DFT results

With r2SCAN, we obtain for Cu4ZrS4 (I-42m) (-1.6% biaxial strain in the (110) plane) a static εr of 10.1.
With SG4, we obtain for AlP (P42/mnm) a static εr of 10.4. As measured, AlP (F-43m) has a static permittivity of 9.8 (compilation).
With r2SCAN, we obtain for NaCaLaF6 (P3) (under biaxial strain of -2% in the (0001) plane) a static εr of 8.9.
With LDA, we obtain for KO (P63/mmc) a static εr of 8.7.
With PBEsol, we obtain for Cs2AuCl (Fm-3m) a static εr of 9.6.
With r2SCAN, we obtain for Ruddlesden-Popper Ba2ZrO4 (under 3 GPa) a static εr of 30.9.
Calculations on LiTa3O8 (Cm) with r2SCAN yield a static εr of 19.9.
With PBEsol, we obtain for Li2MgBr2Cl2 (Cmmm) a static εr of 11.5.
Calculations on Th2NAsO (P3m1) (under biaxial strain of +0.5% in the (0001) plane) with PBEsol (remark: doubtful) yield a static εr of 25.9.
Calculations on tetragonal KN3 (I4/mcm) with PBEsol yield a static εr of 5.8. Experiment gives it a static permittivity of 6.9.
With r2SCAN, we obtain for ordered SrSiAs1.5P0.5 (C2) a static εr of 16.7.
With r2SCAN+D3(BJ), we obtain for KC2S2 (I4/mmm) a static εr of 5.6.
With PBEsol, we obtain for LiZrRhPb (F-43m) a static εr of 30.9.
With PBEsol, we obtain for CdLuNO (Pmma) (remark: doubtful: two programs disagree under PBEsol) a static εr of 20.7.
Calculations on CaTiF6 (Fm-3m) (uniaxially strained by +2% along [110]) with PBEsol yield a static εr of 6.6.
Calculations on FrPb2F5 (I4/mmm) with r2SCAN (remark: doubtful: two programs disagree under PBEsol) yield a static εr of 22.6.